CoI3 in C2/m by r2SCAN+rVV10 -> calculated VBM–CBM gap 0.9 eV
VP2S6 in R3 by rev-vdW-DF2 -> magnetization M 0.1 μB/atom
LaYSi2O7 in C2/m, C2 order with 67% unlike pairs by SevenNet-l3i5 (machine-learned potential) -> formation energy from the elements -3.2 eV/atom
TiFe2Cd in P4/mmm by DFT-HSE06 (remark: doubtful) -> calculated VBM–CBM gap 0.0 eV
NbV4Rh in F-43m, uniaxially strained by +3% along [001] by DFT (LDA) -> density of states within about 0.2 eV of the Fermi energy 1.254 states/eV per atom, energy relative to the unstrained structure 6.638 meV/atom, axial stress under uniaxial loading (tensile positive) 5.181 GPa
MnHgSSe in P3m1 by HSEsol (remark: not the ground state) -> largest local spin magnetic moment μ_spin 4.473 Bohr magnetons
Ru2Co5Ni3 in P3m1 by PBEsol+DMFT -> highest long-lived on-site d-electron moment in the paramagnetic (PM) phase 1.088 Bohr magnetons, instantaneous d-shell moment (maximum over sites) 1.717 Bohr magnetons, m*/m_band 2.186
Cd2AlIn3S8 in R-3m by DFT-PBEsol (remark: without LO-TO splitting) -> highest optical phonon frequency at Γ 361 1/cm
Cd2Al2Se3Te2 in P-3m1 by HSE06+D3 -> volume per atom 27 A^3/atom
zincblende MgSe, +3% equibiaxial strain in (001), other strain components zero by DSH -> calculated VBM–CBM gap 4.2 eV [measured: unstrained MgSe (zincblende, F-43m): band gap 4.0 eV]
TiAl3-type VPd3 by DFT-r2SCAN (remark: not the ground state) -> volume per atom 15 A^3/atom [measured: volume 14.34 Å³/atom (diffraction)]
CaAl2ZrO6 in P4/mmm by AM05 -> calculated direct band gap 2.422 eV
Ti6NbWFe4 in I4/mmm by mBEEF (remark: doubtful: it includes the strain energy of another functional's geometry) -> formation energy from the elements -0.2 eV/atom
Rh6Pt in C2/m, ε = +1.6% along [010], all other strain components zero by PET-OMat-S (machine-learned potential) -> energy relative to the unstrained structure 4.261 meV/atom, axial stress under uniaxial loading (tensile positive) 5.876 GPa
MoSnSSe3 in Cm by PBEsol+DMFT -> highest long-lived on-site d-electron moment in the paramagnetic (PM) phase 0.390 Bohr magnetons, instantaneous d-shell moment (maximum over sites) 1.877 Bohr magnetons, m*/m_band 1.216
Ca3GeO5 in P-43m, biaxially strained by -0.5% in the (001) plane by DFT-HSE06 -> volume per atom 14 A^3/atom
Cs3K2AuBi2 in R-3m by DFT-PBEsol -> formation energy from the elements -0.4 eV/atom
RuRhFe2P4 in Pm by MACE-MPA-0 (machine-learned potential) -> volume per atom 13 A^3/atom
NiAg2CuSn4 in C2/m by DFT-HSE06 -> formation energy from the elements 0.0 eV/atom
HfWTi2Si4 in Pmm2, at 12 gigapascals by DFT-PBEsol -> volume per atom 14 A^3/atom
FeIr4In3 in P4/mmm, +2.4% equibiaxial strain in (001), other strain components zero by DFT-r2SCAN -> density of states within about 0.2 eV of the Fermi energy 0.370 states/eV per atom, spin polarisation near the Fermi level -30.29 %, largest local spin magnetic moment μ_spin 3.563 Bohr magnetons, orbital contribution to the magnetic moment of the most magnetic element 0.103 Bohr magnetons, energy relative to the unstrained structure 23.30 meV/atom, mean in-plane normal stress in the tension-positive convention 9.029 GPa
Sr2Cu2BiSb in P-4m2, at the lattice parameters of Ca2Cu2BiSb by HISS+SOC -> density of states within about 0.4 eV of the Fermi energy 0.038 states/eV per atom
C3I3Sb3 in R-3c, at 3 gigapascals by optB86b-vdW -> calculated VBM–CBM gap 0.8 eV
Li4Sr4Bi3Sb in I4mm, ε = +1.5% along [100], all other strain components zero by DFT-PBEsol -> calculated direct band gap 0.641 eV
corundum-type V2O3 in R-3c, biaxially strained by -1% in the (11-20) plane by DFT-r2SCAN -> magnetization M 0.8 μB/atom
Cd3HgS4 in Amm2, biaxially strained by +1.5% in the (010) plane by DD-PBE0 -> strong-absorption edge at α = 10 × 10⁴ cm⁻¹ 2.848 eV, reflectance R at λ = 589 nm 19.28 %, index of refraction at 589 nm 2.513, optical constant k at λ = 589 nm 0.335, index of refraction at 193 nm 2.094, optical constant k at λ = 193 nm 1.324
K2Sc2Bi2S in I4/mmm by DFT-r2SCAN -> density of states within about 0.2 eV of the Fermi energy 0.184 states/eV per atom
BaMgAg5P2 in P4/mmm by DFT (LDA) -> calculated VBM–CBM gap 0.0 eV
NiAg2Mn2O6 in R3, at 4 gigapascals by AM05 -> calculated VBM–CBM gap 0.7 eV
TaW7 in C2/m, -1.6% uniaxial strain along [100] by DFT-PBEsol -> volume per atom 16 A^3/atom
AuCl3 in P21/c by HSE06+D3 -> calculated VBM–CBM gap 2.6 eV
LaFe4Al8 in I4/mmm, magnetic moments reversed on every other (110) plane by DFT-PBEsol -> volume per atom 15 A^3/atom